| Crystal | Symmetry | Case | Theory | Remark | Result | experiment |
|---|---|---|---|---|---|---|
| Pt₃SSe₃Te₂ | P3m1, #156 | under biaxial strain of +1.5% in the (0001) plane, other dimensions fixed | PBE+D3(BJ) | - | mean distance to the nearest neighbour 2.576 Å; shortest distance from Te to its first shell of neighbours 2.635 Å; longest distance from Te to its first shell of neighbours 2.646 Å | - |
| skippenite (Bi2Se2Te) | R-3m | -0.8% uniaxial strain along [11-20] | DFT (LDA) | - | computed band gap 0.43 eV | unstrained Bi2Se2Te (alloy, R-3m): band gap = 0.25 eV (ARPES at 10-80 K) |
| ScAlAs₂ | I4₁/amd, #141 | - | MACE-MPA-0 (machine-learned potential) | - | lowest optical phonon at the zone centre (negative if imaginary) 20.96 cm⁻¹ | - |
| In3AlGa2Se6 | - | sheet, +4.8% biaxial strain in its plane | PW91 | - | mean electron mass 0.18 electron masses | - |
| Au₂Na₃Ag₃Se₄ | Cm, #8 | - | DFT-PBE | - | energy of formation -0.40 eV per atom | - |
| LaInTe₃ | P3m1, #156 | - | MACE-MPA-0+D3(BJ) (machine-learned potential) | - | shear modulus (Hill average) 7.62 GPa; Young's modulus (Hill average) 21.25 GPa; elastic constant C11 41.26 GPa; elastic constant C12 27.01 GPa; elastic constant C13 30.28 GPa; elastic constant C33 43.14 GPa | - |
| Cd2Bi | P63/mmc | at 1.5 GPa | DFT-PBE | doubtful | density of states within about 0.2 eV of the Fermi level 0.485 states/eV per atom | - |
| Mg₂Pb₃Se₅ | I4/mmm, #139 | -1.6% [100] uniaxial strain | optB88-vdW | - | hole mass (harmonic mean over directions) 0.196 m_e | - |
| CoNi2AgAl4 | P4/mmm | - | PET-OMat-S (machine-learned potential) | - | lowest optical phonon at the zone centre (negative if imaginary) 106.4 cm⁻¹ | - |
| LaMn₂Ge₂ | I4/mmm, #139 | - | DFT-PBE | - | lattice constant a 4.056 Å; lattice constant c 11.13 Å; density 7.150 g/cm³; mean distance to the nearest neighbour 2.597 Å; shortest distance from La to its first shell of neighbours 3.197 Å; longest distance from La to its first shell of neighbours 3.443 Å | a = 4.196, c = 10.981 Å (ThCr2Si2-type tetragonal, 300 K, powder XRD) |
| GeSi₅C₅Sn | P3m1, #156 | under biaxial strain of -1% in the (0001) plane | DFT-PBE | - | lattice constant a 3.219 Å; lattice constant c 16.83 Å; density 4.309 g/cm³; mean distance to the nearest neighbour 1.949 Å; shortest distance from Ge to its first shell of neighbours 2.309 Å; longest distance from Ge to its first shell of neighbours 2.418 Å | - |
| GdRu₂ | Fd-3m, #227 | under biaxial strain of -1.2% in the (001) plane | PET-OMat-S (machine-learned potential) | - | volume 18.1 Å³ per atom | - |